Computed values

Task: estimate the HSE result for K<sub>2</sub>NaBi in P6<sub>3</sub>/mmc.
Answer: lattice constant a 5.727 Å, lattice constant c 11.22 Å, density 3.231 g/cm³ and mean distance to the nearest neighbour 3.496 Å

Q: What does HSE06+D3 give for HfPt<sub>2</sub>S<sub>2</sub>Se<sub>4</sub> in P3m1 (ε<sub>biax</sub> = -1.6% in the (0001) plane)?
A: The lattice constant a is 3.602 Å, the lattice constant c is 17.36 Å, the density is 8.075 g/cm³, the mean distance to the nearest neighbour is 2.485 Å, the shortest distance from Pt to its first shell of neighbours is 2.400 Å and the longest distance from Pt to its first shell of neighbours is 2.477 Å.

Q: What does r²SCAN give for Ga<sub>7</sub>AlN<sub>8</sub> in Cm (at a pressure of 8 GPa)?
A: The lattice constant a is 21.13 Å, the lattice constant b is 3.139 Å, the lattice constant c is 5.436 Å, the density is 5.977 g/cm³, the mean distance to the nearest neighbour is 1.909 Å and the shortest distance from Al to its first shell of neighbours is 1.873 Å.

Experiment gives VS (NiAs type, P63/mmc) at ambient pressure a = 3.33, c = 5.82 Å. Experiment gives VS (hexagonal, P63/mmc) at ambient pressure a density of 4.89 g/cm³ (theoretical density).
Task: estimate the r²SCAN result for NiAs-type VS in P63/mmc (at 7.5 GPa).
Answer: lattice constant a 3.124 Å, lattice constant c 6.019 Å, density 5.418 g/cm³, mean distance to the nearest neighbour 2.349 Å, shortest distance from S to its first shell of neighbours 2.349 Å and longest distance from S to its first shell of neighbours 2.349 Å

Q: What does HSE give for Pb2CdZnSe4 in Pm (at 2 GPa)?
A: The lattice constant a is 6.447 Å, the lattice constant b is 4.129 Å, the lattice constant c is 8.981 Å, the density is 6.318 g/cm³, the mean distance to the nearest neighbour is 2.584 Å and the shortest distance from Zn to its first shell of neighbours is 2.455 Å.

Task: estimate the r²SCAN result for ZrIrGa<sub>5</sub> in P4/mmm (ε<sub>biax</sub> = -1% in the (001) plane).
Answer: lattice constant a 4.180 Å, lattice constant c 6.741 Å, density 8.912 g/cm³, mean distance to the nearest neighbour 2.616 Å, shortest distance from Ir to its first shell of neighbours 2.511 Å and longest distance from Ir to its first shell of neighbours 2.511 Å

Q: What does r2SCAN+D3(BJ) give for C<sub>14</sub>H<sub>4</sub>S<sub>12</sub> in P-1 (ε<sub>biax</sub> = -1% in the (001) plane)?
A: The lattice constant a is 6.098 Å, the lattice constant b is 6.318 Å, the lattice constant c is 12.34 Å, the density is 2.062 g/cm³, the mean distance to the nearest neighbour is 1.437 Å and the shortest distance from H to its first shell of neighbours is 1.083 Å.

Q: What does r2SCAN+rVV10 give for Ti<sub>4</sub>PtS<sub>10</sub> in C2/m?
A: The lattice constant a is 29.26 Å, the lattice constant b is 3.450 Å, the lattice constant c is 5.732 Å, the density is 4.059 g/cm³, the mean distance to the nearest neighbour is 2.409 Å and the β of the conventional cell is 90.59 °.

Measurements on UCu2Si2 (I4/mmm) find a = 3.984, c = 9.946 Å (ThCr2Si2 type).
Task: estimate the GGA-PBEsol result for UCu<sub>2</sub>Si<sub>2</sub> in I4/mmm.
Answer: lattice constant a 3.900 Å, lattice constant c 9.941 Å, density 9.253 g/cm³ and mean distance to the nearest neighbour 2.472 Å

Task: estimate the r²SCAN result for Ag<sub>3</sub>PSe<sub>4</sub> in Pmn2<sub>1</sub> (ε<sub>biax</sub> = +1.5% in the (001) plane).
Answer: lattice constant a 8.072 Å, lattice constant b 7.447 Å, lattice constant c 6.582 Å, density 5.628 g/cm³, mean distance to the nearest neighbour 2.382 Å and shortest distance from Se to its first shell of neighbours 2.223 Å

In experiments on K2SrTa2O7 (I4/mmm), a = 3.986, c = 21.785 Å (diffraction).
Task: estimate the HSE result for K2SrTa2O7 in I4/mmm.
Answer: lattice constant a 3.976 Å, lattice constant c 21.86 Å, density 6.148 g/cm³ and mean distance to the nearest neighbour 2.145 Å

Task: estimate the r²SCAN result for V<sub>2</sub>CrMo<sub>3</sub>Mn<sub>6</sub> in I4mm (at a pressure of 4.5 GPa).
Answer: lattice constant a 4.039 Å, lattice constant c 17.79 Å, density 8.827 g/cm³, mean distance to the nearest neighbour 2.458 Å, shortest distance from Mn to its first shell of neighbours 2.418 Å and longest distance from Mn to its first shell of neighbours 2.856 Å

In the lab, unstrained InBO3 (calcite type, R-3c) shows a = 4.823, c = 15.456 Å.
Task: estimate the r²SCAN result for calcite-type indium(III) borate (+2% uniaxial deformation along [1-100]).
Answer: lattice constant a 4.916 Å, lattice constant c 15.39 Å, density 5.443 g/cm³, mean distance to the nearest neighbour 1.538 Å, shortest distance from In to its first shell of neighbours 2.166 Å and longest distance from In to its first shell of neighbours 2.194 Å

Q: What does r²SCAN give for Sc<sub>4</sub>SnGeSe<sub>2</sub> in P2/m?
A: The lattice constant a is 6.852 Å, the lattice constant b is 3.918 Å, the lattice constant c is 6.951 Å, the density is 4.979 g/cm³, the mean distance to the nearest neighbour is 2.775 Å and the β of the conventional cell is 109.0 °.

Task: estimate the r²SCAN result for WIrO<sub>4</sub> in Cmmm (ε<sub>biax</sub> = +1% in the (100) plane).
Answer: lattice constant a 6.518 Å, lattice constant b 6.772 Å, lattice constant c 3.074 Å, density 10.77 g/cm³, mean distance to the nearest neighbour 1.976 Å and shortest distance from W to its first shell of neighbours 1.921 Å

Q: What does GGA-PBEsol give for Co8NiAg in P3m1 (+2% biaxial strain in the (11-20) plane)?
A: The lattice constant a is 2.539 Å, the lattice constant c is 20.68 Å, the density is 9.341 g/cm³, the mean distance to the nearest neighbour is 2.435 Å, the shortest distance from Ni to its first shell of neighbours is 2.475 Å and the longest distance from Ni to its first shell of neighbours is 2.539 Å.

Q: What does GGA-PBEsol give for Ni3Cu in Pmmn?
A: The lattice constant a is 4.054 Å, the lattice constant b is 4.923 Å, the lattice constant c is 4.254 Å, the density is 9.371 g/cm³ and the mean distance to the nearest neighbour is 2.446 Å.

Q: What does HSE give for CaZnSiGeN<sub>4</sub> in I-4 (ε<sub>biax</sub> = +1% in the (001) plane)?
A: The lattice constant a is 4.911 Å, the lattice constant c is 7.895 Å, the density is 4.572 g/cm³, the mean distance to the nearest neighbour is 1.891 Å, the shortest distance from Zn to its first shell of neighbours is 2.168 Å and the longest distance from Zn to its first shell of neighbours is 2.168 Å.

Task: estimate the GGA-PBEsol result for Co<sub>2</sub>NiCu in P4mm.
Answer: lattice constant a 2.468 Å, lattice constant c 6.959 Å, density 9.403 g/cm³ and mean distance to the nearest neighbour 2.431 Å

In experiments on In2Se (phase not stated) at ambient pressure, the density is 6.17 g/cm³.
Task: estimate the r²SCAN result for diindium selenide in Pnnm (at a pressure of 4 GPa).
Answer: lattice constant a 11.17 Å, lattice constant b 14.89 Å, lattice constant c 3.727 Å, density 6.615 g/cm³, mean distance to the nearest neighbour 2.763 Å and shortest distance from In to another atom 2.715 Å

Task: estimate the GGA-PBEsol result for Rh<sub>4</sub>Ni<sub>3</sub> in Cm.
Answer: lattice constant a 8.230 Å, lattice constant b 3.652 Å, lattice constant c 5.779 Å, density 11.34 g/cm³, mean distance to the nearest neighbour 2.544 Å and β of the conventional cell 97.89 °

Q: What does r²SCAN give for Y3GaSe2 in Immm?
A: The lattice constant a is 4.014 Å, the lattice constant b is 5.820 Å, the lattice constant c is 12.66 Å, the density is 5.552 g/cm³, the mean distance to the nearest neighbour is 2.897 Å and the shortest distance from Se to its first shell of neighbours is 2.911 Å.

Task: estimate the r²SCAN result for WAs in Cmcm (ε<sub>biax</sub> = +3% in the (001) plane).
Answer: lattice constant a 3.363 Å, lattice constant b 9.284 Å, lattice constant c 12.47 Å, density 13.24 g/cm³, mean distance to the nearest neighbour 2.560 Å and shortest distance from As to its first shell of neighbours 2.528 Å

Task: estimate the r²SCAN result for SrHOBr in C2/m.
Answer: lattice constant a 11.07 Å, lattice constant b 4.303 Å, lattice constant c 7.292 Å, density 3.688 g/cm³, mean distance to the nearest neighbour 1.835 Å and β of the conventional cell 106.9 °